{"formula": "CsKO14Si4U2", "sg": "Amm2", "xc": "r2SCAN meta-GGA", "largest atom-resolved magnetic moment [Bohr magnetons]": 0.89, "saturation magnetic polarisation Js [T]": 0.00, "energy of the lowest non-ferromagnetic order relative to the ferromagnetic state [meV per magnetic atom]": -7}
{"formula": "Fe3V2O8", "sg": "C2/m", "xc": "r2SCAN meta-GGA", "largest atom-resolved magnetic moment [Bohr magnetons]": 3.52, "saturation magnetic polarisation Js [T]": 0.99, "magnitude of the spin polarization at the Fermi level [%]": 100, "energy of the lowest non-ferromagnetic order relative to the ferromagnetic state [meV per magnetic atom]": 24}
{"formula": "BiIrLaO6", "sg": "Pc", "xc": "r2SCAN meta-GGA", "largest atom-resolved magnetic moment [Bohr magnetons]": 1.04, "saturation magnetic polarisation Js [T]": 0.00, "energy of the lowest non-ferromagnetic order relative to the ferromagnetic state [meV per magnetic atom]": -49}
{"formula": "FeVO3", "sg": "Pna21", "experiment": "FeVO3 (phase not stated): saturation moment per atom 0.03 μB (4.2 K, at 11 kG, weak net moment, vibrating coil magnetometer)", "xc": "r²SCAN+U", "largest atom-resolved magnetic moment [Bohr magnetons]": 3.40, "saturation magnetic polarisation Js [T]": 0.00}
{"formula": "Cu2CoO3", "sg": "Pmmn", "xc": "PBE+U", "largest atom-resolved magnetic moment [Bohr magnetons]": 2.52, "saturation magnetic polarisation Js [T]": 0.00, "energy of the lowest non-ferromagnetic order relative to the ferromagnetic state [meV per magnetic atom]": -73}
{"formula": "Cl6Cs2HgNi", "sg": "Fm-3m", "xc": "r²SCAN+rVV10", "largest atom-resolved magnetic moment [Bohr magnetons]": 1.54, "saturation magnetic polarisation Js [T]": 0.00, "energy of the lowest non-ferromagnetic order relative to the ferromagnetic state [meV per magnetic atom]": -62}
{"formula": "FeZn3", "sg": "Pm-3m", "xc": "r2SCAN meta-GGA", "largest atom-resolved magnetic moment [Bohr magnetons]": 2.55, "saturation magnetic polarisation Js [T]": 0.50, "magnitude of the spin polarization at the Fermi level [%]": 26, "energy of the lowest non-ferromagnetic order relative to the ferromagnetic state [meV per magnetic atom]": 39.1}
{"formula": "CrO2Pd", "sg": "R-3m", "experiment": "ordered moment 2.2 μB (delafossite, single crystal, for Cr, 2 K, single-crystal neutron diffraction)", "xc": "r2SCAN meta-GGA", "largest atom-resolved magnetic moment [Bohr magnetons]": 2.34, "saturation magnetic polarisation Js [T]": 0.00, "magnitude of the spin polarization at the Fermi level [%]": 0.0, "energy of the lowest non-ferromagnetic order relative to the ferromagnetic state [meV per magnetic atom]": -38}
{"formula": "F7KTi2", "sg": "I4/mmm", "xc": "r²SCAN+U", "largest atom-resolved magnetic moment [Bohr magnetons]": 0.66, "saturation magnetic polarisation Js [T]": 0.00, "energy of the lowest non-ferromagnetic order relative to the ferromagnetic state [meV per magnetic atom]": -15}
{"formula": "ZrMnIr2", "sg": "Pmmm", "xc": "r2SCAN meta-GGA", "largest atom-resolved magnetic moment [Bohr magnetons]": 3.99, "saturation magnetic polarisation Js [T]": 0.00, "magnitude of the spin polarization at the Fermi level [%]": 0.0, "energy of the lowest non-ferromagnetic order relative to the ferromagnetic state [meV per magnetic atom]": -45}
{"formula": "BaCo2Se2", "sg": "I4/mmm", "xc": "r2SCAN meta-GGA", "largest atom-resolved magnetic moment [Bohr magnetons]": 1.96, "energy of the lowest non-ferromagnetic order relative to the ferromagnetic state [meV per magnetic atom]": 10.2}
{"formula": "Mn2Se3", "sg": "R-3c", "xc": "r2SCAN meta-GGA", "largest atom-resolved magnetic moment [Bohr magnetons]": 3.98, "saturation magnetic polarisation Js [T]": 0.88, "magnitude of the spin polarization at the Fermi level [%]": 100, "energy of the lowest non-ferromagnetic order relative to the ferromagnetic state [meV per magnetic atom]": 88}
{"formula": "manganese titanate-II", "experiment": "ordered moment 3.9 μB (for Mn, 2 K, neutron diffraction)", "xc": "r²SCAN+rVV10", "largest atom-resolved magnetic moment [Bohr magnetons]": 4.04, "saturation magnetic polarisation Js [T]": 0.00, "energy of the lowest non-ferromagnetic order relative to the ferromagnetic state [meV per magnetic atom]": -45}
{"formula": "MgNi5", "sg": "F-43m", "xc": "r2SCAN meta-GGA", "largest atom-resolved magnetic moment [Bohr magnetons]": 0.88, "saturation magnetic polarisation Js [T]": 0.44, "magnitude of the spin polarization at the Fermi level [%]": 70, "energy of the lowest non-ferromagnetic order relative to the ferromagnetic state [meV per magnetic atom]": 15.7}
{"formula": "FeCoSi", "sg": "P-3m1", "xc": "r2SCAN meta-GGA", "largest atom-resolved magnetic moment [Bohr magnetons]": 2.92, "saturation magnetic polarisation Js [T]": 1.09, "magnitude of the spin polarization at the Fermi level [%]": 100}
{"formula": "SbSc2", "sg": "P4/nmm", "xc": "r2SCAN meta-GGA", "largest atom-resolved magnetic moment [Bohr magnetons]": 0.32, "saturation magnetic polarisation Js [T]": 0.07, "magnitude of the spin polarization at the Fermi level [%]": 11, "energy of the lowest non-ferromagnetic order relative to the ferromagnetic state [meV per magnetic atom]": 2}